DFT results

WInO₄ [P3̄m1], (101̄0) biaxial strain, ε = -1% by hybrid DFT (HSE06) → calculated Eg 5.0 eV
Ni6SiSb [P4/mmm] by DFT (r2SCAN) → calculated Eg 0.0 eV
Na₂Ge₂Se₅ [P2₁/c] by hybrid DFT (HSE06) → calculated Eg 2.8 eV
NbRu₂RhAl₂ [P4mm] by hybrid DFT (HSE06) → calculated Eg 0.0 eV
LaYAgAl [P4mm] by hybrid DFT (HSE06) → calculated Eg 0.0 eV
UPdSb₂ [P4/nmm], (001) biaxial strain, ε = +1% by DFT (r2SCAN) → calculated Eg 0.0 eV
AlOCl, nanosheet, constrained to the VOCl lattice by BLYP → calculated Eg 5.3 eV
Cd₂Hg₂Zn₄SeS₇ [Pm] by DFT (LDA) → calculated Eg 0.7 eV
IrPtNi₄Al₆ [I4mm] by DFT (LDA) → calculated Eg 0.0 eV
Ti₃MoRu₃Co [P4mm], +3% (100) biaxial strain, out-of-plane dimension fixed by HSEsol → calculated Eg 0.0 eV
Ca₂AuO₂I [R3̄m] by HSE03 → calculated Eg 2.9 eV
Ag₂IrBr₆ [R3̄], constrained to the Ag₂IrCl₆ lattice by HSE06+D3(BJ) → calculated Eg 0.0 eV
InGaB2As4 [P1], +1.5% biaxial strain in the (001) plane by GW (G₀W₀@HSE06) → calculated Eg 0.7 eV
SrSc₂S₃O [Cmc2₁], (001) biaxial strain, ε = +0.75% by DD-RSH-CAM → calculated Eg 2.4 eV
SrRhIrGe₂ [I4̄m2], (110) biaxial strain, ε = +1.5% by hybrid DFT (HSE06) → calculated Eg 0.0 eV
Tl2LiMnH6 [P-3m1], at 2 GPa by hybrid DFT (HSE06) (remark: doubtful) → calculated Eg 0.9 eV
CrAs2Se6 [R3], +1.6% biaxial strain in the (0001) plane by DFT (LDA) → calculated Eg 0.0 eV
alpha-NiMoO₄ [C2/m], (100) biaxial strain, ε = +1.6% by DFT (PBEsol) → calculated Eg 0.9 eV [experiment: unstrained NiMoO4 (C2/m): optical gap = 2.81 eV (powder, UV-Vis diffuse reflectance)]
tetragonal CaTiO₃ perovskite by GW (G₀W₀@HSE06) → calculated Eg 4.4 eV [experiment: CaTiO3 (orthorhombic perovskite, Pnma): band gap = 3.62 eV (powder, 300 K, UV-vis diffuse reflectance)]
Ca3FeNb2O9 [P-3m1] by DFT (PBEsol) → calculated Eg 0.0 eV
C₁₇Fe₅PtO₁₆ [P1̄] by optB86b-vdW+U → calculated Eg 1.8 eV
RuIn₂ [Fddd] by DFT (PBEsol) → calculated Eg 0.0 eV
ZnGaAlS₄ [I4̄], external pressure of 2 GPa by DFT (r2SCAN) → calculated Eg 3.6 eV
zinc-blende HgS, (001) biaxial strain, ε = +0.75% by MS1 → calculated Eg 0.0 eV [experiment: HgS (F-43m): optical gap = 0.54 eV (film, absorption edge from transmission and reflection)]